First-principles data

We ran r2SCAN on ordered Zr₀.₅Ti₀.₅IrSb in Pm, #6 and found that its elastic constant (C46) is -0.3 GPa.

When Y₂CrVO₈ in F222, #22 is calculated with r2SCAN+U, the elastic constant (C44) is 89.5 GPa, the elastic constant (C55) is 52.1 GPa and the elastic constant (C66) is 48.9 GPa.

We ran r2SCAN on Ti₆GaSb₂ in P-62m, #189 and found that its elastic constant (C11) is 216 GPa, its elastic constant (C12) is 92.1 GPa, its elastic constant (C13) is 89.6 GPa, its elastic constant (C33) is 139 GPa and its elastic constant (C44) is 68.6 GPa.

We ran r2SCAN+rVV10 on C₂H₁₆N₄O₁₈P₂U₂ in P-1, #2 and found that its elastic constant (C11) is 115 GPa, its elastic constant (C12) is 17.8 GPa, its elastic constant (C13) is 17.1 GPa, its elastic constant (C22) is 36.7 GPa, its elastic constant (C23) is 17.1 GPa and its elastic constant (C33) is 38.6 GPa.

We ran r2SCAN on LaYPd in P2₁/c, #14 and found that its elastic constant (C44) is 15.9 GPa, its elastic constant (C55) is 18.4 GPa, its elastic constant (C66) is 14.8 GPa, its elastic constant (C15) is -0.1 GPa, its elastic constant (C25) is 3.3 GPa and its elastic constant (C35) is -2.6 GPa.

When FeTh₂S₅ in C2/c, #15 is calculated with r2SCAN, the elastic constant (C44) is 43.4 GPa, the elastic constant (C55) is 52.5 GPa, the elastic constant (C66) is 36.8 GPa, the elastic constant (C15) is 2.9 GPa, the elastic constant (C25) is 0.0 GPa and the elastic constant (C35) is 2.0 GPa.

When Y₄Rh₂Ir in R-3m, #166 is calculated with r2SCAN, the elastic constant (C11) is 143 GPa, the elastic constant (C12) is 69.2 GPa, the elastic constant (C13) is 75.9 GPa, the elastic constant (C33) is 118 GPa, the elastic constant (C44) is 52.3 GPa and the elastic constant (C14) is 19.0 GPa.

We ran r2SCAN+rVV10 on Ba8As3P2 in P2/m and found that its elastic constant (C11) is 31.4 GPa, its elastic constant (C12) is 16.2 GPa, its elastic constant (C13) is 16.4 GPa, its elastic constant (C22) is 40.0 GPa, its elastic constant (C23) is 18.7 GPa and its elastic constant (C33) is 23.1 GPa.

When CaP₂O₆ in P2₁/c, #14 is calculated with r2SCAN, the elastic constant (C11) is 113 GPa, the elastic constant (C12) is 26.7 GPa, the elastic constant (C13) is 31.4 GPa, the elastic constant (C22) is 103 GPa, the elastic constant (C23) is 38.9 GPa and the elastic constant (C33) is 99.2 GPa.

We ran r2SCAN on Ba2Pt3O8 in C2/m and found that its elastic constant (C46) is -0.4 GPa.

When hexagonal UPt₃ is calculated with r2SCAN, the elastic constant (C11) is 280 GPa, the elastic constant (C12) is 162 GPa, the elastic constant (C13) is 179 GPa, the elastic constant (C33) is 245 GPa and the elastic constant (C44) is 32.7 GPa. Measurements on it find a C11 of 309.3 GPa (hexagonal, single crystal, 300 K, pulse echo), a C12 of 144 GPa (hexagonal, single crystal, 300 K, resonant ultrasound spectroscopy), a C13 of 170 GPa (resonant ultrasound spectroscopy), a C33 of 293 GPa (resonant ultrasound spectroscopy) and a C44 of 37.4 GPa (hexagonal, single crystal, 300 K, pulse echo).

When WO(P₂O₇) in C2/m, #12 is calculated with r2SCAN+rVV10, the elastic constant (C11) is 34.7 GPa, the elastic constant (C12) is 24.6 GPa, the elastic constant (C13) is 30.9 GPa, the elastic constant (C22) is 269 GPa, the elastic constant (C23) is 113 GPa and the elastic constant (C33) is 274 GPa.

We ran r2SCAN+rVV10 on C20H8CoN6S8 in P-1 and found that its elastic constant (C45) is -3.5 GPa, its elastic constant (C46) is -2.5 GPa and its elastic constant (C56) is 2.5 GPa.

When Fe2Al13 in P-1 is calculated with r2SCAN, the elastic constant (C24) is 0.8 GPa, the elastic constant (C25) is -1.0 GPa, the elastic constant (C26) is 1.6 GPa, the elastic constant (C34) is -0.6 GPa, the elastic constant (C35) is 11.2 GPa and the elastic constant (C36) is 4.8 GPa.

We ran r2SCAN on Mn₆FeSnN₂ in P4/mmm, #123 and found that its elastic constant (C11) is 220 GPa, its elastic constant (C12) is 73.2 GPa, its elastic constant (C13) is 81.2 GPa, its elastic constant (C33) is 217 GPa, its elastic constant (C44) is 77.1 GPa and its elastic constant (C66) is 78.2 GPa.

We ran r2SCAN+rVV10 on C22H28N6O8Zn in P-1 and found that its elastic constant (C11) is 27.4 GPa, its elastic constant (C12) is 14.1 GPa, its elastic constant (C13) is 31.6 GPa, its elastic constant (C22) is 30.1 GPa, its elastic constant (C23) is 13.6 GPa and its elastic constant (C33) is 92.4 GPa.

We ran r2SCAN+rVV10 on CsSbS₂ in P2₁/c, #14 and found that its elastic constant (C11) is 24.2 GPa, its elastic constant (C12) is 14.4 GPa, its elastic constant (C13) is 12.8 GPa, its elastic constant (C22) is 36.9 GPa, its elastic constant (C23) is 17.1 GPa and its elastic constant (C33) is 55.3 GPa.

We ran r2SCAN+rVV10 on C9H20LiN3O2S in P-1 and found that its elastic constant (C11) is 12.4 GPa, its elastic constant (C12) is 8.9 GPa, its elastic constant (C13) is 7.0 GPa, its elastic constant (C22) is 17.9 GPa, its elastic constant (C23) is 6.3 GPa and its elastic constant (C33) is 15.3 GPa.

When Ag₂HgSnTe₂S₂ in C2, #5 is calculated with r2SCAN+rVV10, the elastic constant (C11) is 61.8 GPa, the elastic constant (C12) is 39.1 GPa, the elastic constant (C13) is 32.2 GPa, the elastic constant (C22) is 51.2 GPa, the elastic constant (C23) is 38.2 GPa and the elastic constant (C33) is 58.0 GPa.

When MgHg₂Se₃ in Imm2, #44 is calculated with r2SCAN+rVV10, the elastic constant (C11) is 77.0 GPa, the elastic constant (C12) is 33.8 GPa, the elastic constant (C13) is 47.5 GPa, the elastic constant (C22) is 74.8 GPa, the elastic constant (C23) is 46.1 GPa and the elastic constant (C33) is 60.6 GPa.

We ran r2SCAN on CuIn2 in Fm-3m and found that its elastic constant (C11) is 113 GPa, its elastic constant (C12) is 49.2 GPa and its elastic constant (C44) is 34.9 GPa.

When V₃O₄F₂ in P-1, #2 is calculated with r2SCAN+U, the elastic constant (C44) is 82.6 GPa, the elastic constant (C55) is 95.8 GPa, the elastic constant (C66) is 106 GPa, the elastic constant (C14) is 14.8 GPa, the elastic constant (C15) is -27.6 GPa and the elastic constant (C16) is 14.5 GPa.

We ran r2SCAN on ErNi₂B₂ in C2/c, #15 and found that its elastic constant (C46) is -19.9 GPa.

We ran r2SCAN on RhPd7 in Fm-3m and found that its elastic constant (C11) is 238 GPa, its elastic constant (C12) is 159 GPa and its elastic constant (C44) is 88.5 GPa.

We ran r2SCAN on Mg4HfAu5 in P4/mmm and found that its elastic constant (C11) is 121 GPa, its elastic constant (C12) is 85.4 GPa, its elastic constant (C13) is 88.9 GPa, its elastic constant (C33) is 125 GPa, its elastic constant (C44) is 60.4 GPa and its elastic constant (C66) is 55.0 GPa.

We ran r2SCAN+U on Ba₆Co₅O₁₅ in P1, #1 and found that its elastic constant (C24) is 7.4 GPa, its elastic constant (C25) is 10.9 GPa, its elastic constant (C26) is 5.8 GPa, its elastic constant (C34) is 6.3 GPa, its elastic constant (C35) is 8.2 GPa and its elastic constant (C36) is 9.3 GPa.

When CsInSb in C2/m, #12 is calculated with r2SCAN+rVV10, the elastic constant (C46) is 4.4 GPa.

We ran r2SCAN on Ba₂Ca₂Cu₃HgO₈ in P4/mmm, #123 and found that its elastic constant (C11) is 217 GPa, its elastic constant (C12) is 99.2 GPa, its elastic constant (C13) is 37.7 GPa, its elastic constant (C33) is 136 GPa, its elastic constant (C44) is 15.6 GPa and its elastic constant (C66) is 83.4 GPa.

When Cs₂Li₁₄Pb₃O₁₄ in Immm, #71 is calculated with r2SCAN, the elastic constant (C11) is 173 GPa, the elastic constant (C12) is 53.9 GPa, the elastic constant (C13) is 58.4 GPa, the elastic constant (C22) is 126 GPa, the elastic constant (C23) is 37.2 GPa and the elastic constant (C33) is 143 GPa.

We ran r2SCAN on Ca₂Ir₄Ga₃Ge in P-4m2, #115 and found that its elastic constant (C11) is 179 GPa, its elastic constant (C12) is 93.6 GPa, its elastic constant (C13) is 122 GPa, its elastic constant (C33) is 180 GPa, its elastic constant (C44) is 31.6 GPa and its elastic constant (C66) is 36.7 GPa.

We ran r2SCAN+rVV10 on C₁₆H₂₀Gd₂O₂₀S₂ in P-1, #2 and found that its elastic constant (C44) is 16.1 GPa, its elastic constant (C55) is 7.5 GPa, its elastic constant (C66) is 15.8 GPa, its elastic constant (C14) is 4.2 GPa, its elastic constant (C15) is 2.8 GPa and its elastic constant (C16) is -1.5 GPa.

We ran r2SCAN on PbRhTeO6 in P-31c and found that its elastic constant (C11) is 220 GPa, its elastic constant (C12) is 110 GPa, its elastic constant (C13) is 54.6 GPa, its elastic constant (C33) is 92.6 GPa, its elastic constant (C44) is 41.4 GPa and its elastic constant (C15) is 14.4 GPa.